First-principles data

When InCuGa2O4 (space group P-6m2) (+1.6% (10-10) biaxial strain) is calculated with MACE-MPA-0+D3(BJ) (machine-learned potential), the volume is 12 Å³ per atom.

We ran MACE-MPA-0+D3(BJ) (machine-learned potential) on ordered AlSe0.5S0.5 (space group P-6m2) (+0.75% (0001) biaxial strain) and found that its energy relative to the unstrained cell is 0.973 meV/atom and its mean in-plane stress, positive in tension is 0.890 GPa.

When AsScSe2Te (space group R3m) is calculated with r²SCAN+D3(BJ), the volume is 25 Å³ per atom.

When Sc4GeAlC2 (space group P-6m2) is calculated with PBE, the density is 3.643 g/cm³, the mean distance to the nearest neighbour is 2.476 Å, the lattice constant a is 3.310 Å, the lattice constant c is 14.58 Å and the mean distance from the Sc site to its 3 nearest neighbours is 2.278 Å.

We ran PBE on LaBiAl2O6 (space group I-42m) (+1.2% (001) biaxial strain) and found that its energy relative to the unstrained cell is 2.698 meV/atom and its mean in-plane stress, positive in tension is 3.358 GPa.

We ran r²SCAN+D3(BJ) on α-PbO2-type germanium(IV) oxide and found that its static permittivity is 13. Experimentally, GeO2 (P42/mnm) has a static permittivity of 14.5 (single crystal, in the basal plane, infrared reflectance).

When a 2D sheet of TaWSe4 (keeping the TaWS4 lattice) is calculated with PBE, the density of states within about 0.2 eV of the Fermi level is 0.652 states/eV per atom.

We ran PBEsol on Ge2HfTiO6 (space group I4mm) (at 6 GPa) and found that its lattice constant a is 5.425 Å, its lattice constant c is 8.229 Å, its density is 6.414 g/cm³ and its mean distance to the nearest neighbour is 1.949 Å.